Simulation summary

[r2SCAN+rVV10] BaNiO3-type barium titanium sulfide: mean atomic volume = 22.8 Å^3/atom; vs observed: volume = 22.92 Å³/atom (diffraction)
[r2SCAN+U] FeO₂Pd (#166): mean atomic volume = 11.7 Å^3/atom
[r2SCANh] ordered LiI₀.₂₅Cl₀.₇₅ (#121): mean atomic volume = 23.2 Å^3/atom
[r2SCAN] Ga₈Pt₃U₃ (#44): mean atomic volume = 18.5 Å^3/atom
[r2SCAN] IrSmSr (#63): mean atomic volume = 31.7 Å^3/atom
[r2SCAN] FO₅PY₂ (#9): mean atomic volume = 11.6 Å^3/atom
[PBE] K2ThO3 (C2/c): mean atomic volume = 18.4 Å^3/atom
[r2SCAN+U] Co₃Mg₂O₈ (#2): mean atomic volume = 9.7 Å^3/atom
[r2SCAN+rVV10] V2MoO6F4 (P21): mean atomic volume = 12.3 Å^3/atom
[r2SCAN] Th3C (Immm): mean atomic volume = 26.9 Å^3/atom
[r2SCAN] Ga₈ReV (#221): mean atomic volume = 18.9 Å^3/atom
[r2SCAN+rVV10] KPbCl3 (Pnma): mean atomic volume = 27.9 Å^3/atom
[r2SCAN] CoNi (#129): mean atomic volume = 10.7 Å^3/atom
[r2SCAN+rVV10] NaNb₃Se₆ (#182): mean atomic volume = 23.6 Å^3/atom
[PBE] O₆OsSr₃ (#14): mean atomic volume = 15.0 Å^3/atom
[r2SCAN] CeLi₂N₂ (#164): mean atomic volume = 12.0 Å^3/atom
[PBE] Al₂CaNi (#63): mean atomic volume = 18.8 Å^3/atom
[r2SCAN] ScPdZn (Cmcm): mean atomic volume = 17.1 Å^3/atom
[HSE06] CoLu₂NiO₆ (#14): mean atomic volume = 10.3 Å^3/atom
[vdW-DF3-opt2] LuBiSe3 (R3m): mean atomic volume = 27.6 Å^3/atom
[r2SCAN] CuMn₂NP₂Sr₂ (#71): mean atomic volume = 18.6 Å^3/atom
[r2SCAN] Li₂MgS₂ (#31): mean atomic volume = 18.5 Å^3/atom
[PBE] Cl₂La₂S (#164): mean atomic volume = 30.7 Å^3/atom
[r2SCAN] GdPdAuIn (P4/nmm): mean atomic volume = 20.5 Å^3/atom
[r2SCAN] Rb7CuF9 (P4/mmm): mean atomic volume = 20.2 Å^3/atom
[r2SCAN+U+rVV10] Fe(OH)₃·H₂O (#7): mean atomic volume = 7.2 Å^3/atom
[r2SCAN] Cr2TaNbO8 (Imm2): mean atomic volume = 10.9 Å^3/atom
[r2SCAN] Ni₃SiTa₂ (#194): mean atomic volume = 12.8 Å^3/atom
[r2SCAN+U] Li2ZnSiO4 (I-4): mean atomic volume = 10.2 Å^3/atom
[r2SCAN+rVV10] IrScTe (#216): mean atomic volume = 20.6 Å^3/atom
[PBE] CoVAsO6 (P42nm): mean atomic volume = 9.5 Å^3/atom
[PBE] Rb2MnGaO4 (I-4): mean atomic volume = 16.6 Å^3/atom